TbCo3B2 (P6/mmm): theory against experiment

Lattice constant c. In the lab it is 3.005 Å (298 K), 3.009 Å (298 K), 3.007 Å (X-ray diffraction) and 3.01 Å (diffraction). Calculations give 2.971 Å with DFT (PBEsol).

Lattice constant a. In the lab it is 5.052 Å (220 K) and 5.05 Å (298 K). Calculations give 4.929 Å with DFT (PBEsol).

Volume. Measurements give 11.07 Å³/atom (diffraction). Calculations give 10.67 Å³/atom with r2SCAN+rVV10 and 10.72 Å³/atom with DFT (r2SCAN).